Simulation summary

Formula	Symmetry	Case	measured	Theory	Mean atomic volume [Å³ per atom]
TmV<sub>4</sub>GeSi	Pnnm, no. 58	-	-	GGA-PBE	16
ordered W<sub>0.5</sub>Mo<sub>0.5</sub>Co<sub>3</sub>	P-6m2, no. 187	-0.5% equibiaxial strain in (0001)	-	EAM (force field)	12
BaAl<sub>2</sub>HfO<sub>6</sub>	R32, no. 155	-	-	PET-OMAD-S (machine-learned potential)	11
Sc5Ni15B	P4/mmm	-	-	GGA-PBE	12
InGaO3	Cm	-0.8% uniaxial strain along [001]	unstrained InGaO3 (P63/mmc): volume 11.42 Å³/atom (diffraction)	CHGNet 0.3.0 (machine-learned potential)	13
GaAlO<sub>3</sub>	Cm, no. 8	-1% equibiaxial strain in (001)	-	GGA-PBEsol	10
fluorite-type cobalt disilicide	Fm-3m, no. 225	-	volume 12.87 Å³/atom (diffraction)	SevenNet-l3i5 (machine-learned potential)	13
CdS	P63mc	-	CdS (F-43m): volume 24.81 Å³/atom (diffraction)	Stillinger-Weber (force field)	25
GaAlNAs	P3m1, no. 156	+1% equibiaxial strain in (0001)	-	SevenNet-l3i5 (machine-learned potential)	17
ordered Ge<sub>2.5</sub>Si<sub>0.5</sub>N<sub>4</sub>	R-3m, no. 166	+1.5% equibiaxial strain in (0001)	-	PET-OMat-S+D3(BJ) (machine-learned potential)	10
Ga<sub>2</sub>AlSbAs<sub>2</sub>	I-4m2, no. 119	-	-	PET-MAD-S 1.6 (machine-learned potential)	25
ReSTe	R3m, no. 160	-	ReSTe (F-43m): volume 21.11 Å³/atom (296 K, diffraction)	PBE+D3(BJ)	20
ordered Sc<sub>0.5</sub>Ga<sub>0.25</sub>Al<sub>0.25</sub>N	P3m1, no. 156	+0.8% equibiaxial strain in (0001)	-	CHGNet 0.3.0 (machine-learned potential)	13
Cr<sub>3</sub>O	P-31c, no. 163	-	-	PET-OMAD-S (machine-learned potential)	10
ordered Sn<sub>0.5</sub>GeSi<sub>1.5</sub>N<sub>4</sub>	C2, no. 5	-2.4% equibiaxial strain in (001)	-	r²SCAN	11
SnSi<sub>5</sub>Ge<sub>5</sub>C	Pm, no. 6	-1% axial strain in the [100] direction	-	GFN1-xTB (tight binding)	21
ordered Si<sub>0.5</sub>Sn<sub>0.5</sub>	Fm-3m, no. 225	-	-	PET-OMAD-S (machine-learned potential)	22
In<sub>3</sub>Ga<sub>2</sub>AlAs<sub>6</sub>	P3m1, no. 156	-	-	GFN1-xTB (tight binding)	25
Ti<sub>3</sub>Hg	Pm-3m, no. 221	-	volume 18.07 Å³/atom (diffraction)	PET-OMAD-S (machine-learned potential)	17
NiAs-type CuSn	-	-	volume 19.33 Å³/atom (diffraction)	GGA-PBE	19
β-gallium monoselenide	P6<sub>3</sub>/mmc, no. 194	-1.2% equibiaxial strain in (0001)	unstrained GaSe (P63/mmc): volume 24.13 Å³/atom (diffraction)	CHGNet 0.3.0+D3(BJ) (machine-learned potential)	24
AlPN<sub>2</sub>	P-6m2, no. 187	-	-	DFT-LDA	12
ZnIn2Se4	I-4	+2% biaxial strain in the (001) plane	unstrained ZnIn2Se4 (I-4): volume 26.60 Å³/atom (diffraction)	GGA-PBE	29
CuCNS	P6<sub>3</sub>mc, no. 186	-	CuCNS (Pbca): volume 16.53 Å³/atom (diffraction)	GGA-PBEsol	17
InGa2ScN4	P3m1	+1% uniaxial strain along [0001]	-	CHGNet 0.3.0 (machine-learned potential)	13
HfZrSnO6	P3m1	-	-	MACE-MPA-0 (machine-learned potential)	11
zinc-blende aluminium antimonide	-	+1.6% axial strain in the [110] direction	unstrained AlSb (F-43m): volume 28.86 Å³/atom (diffraction)	GGA-PBE	30
LaYAl2O6	R32	-	-	SevenNet-0+D3(BJ) (machine-learned potential)	11
Ni<sub>6</sub>GaSn	P-6m2, no. 187	+3.6% equibiaxial strain in (0001)	-	GGA-PBE	13
hexagonal GST147	P-3m1, no. 164	-	-	DFT-LDA	30
Mg7ZnO8	P2/m	+1.5% biaxial strain in the (010) plane	-	MACE-MPA-0+D3(BJ) (machine-learned potential)	10
ordered AlP<sub>0.4</sub>As<sub>0.6</sub>	R3m, no. 160	-	-	r²SCAN	22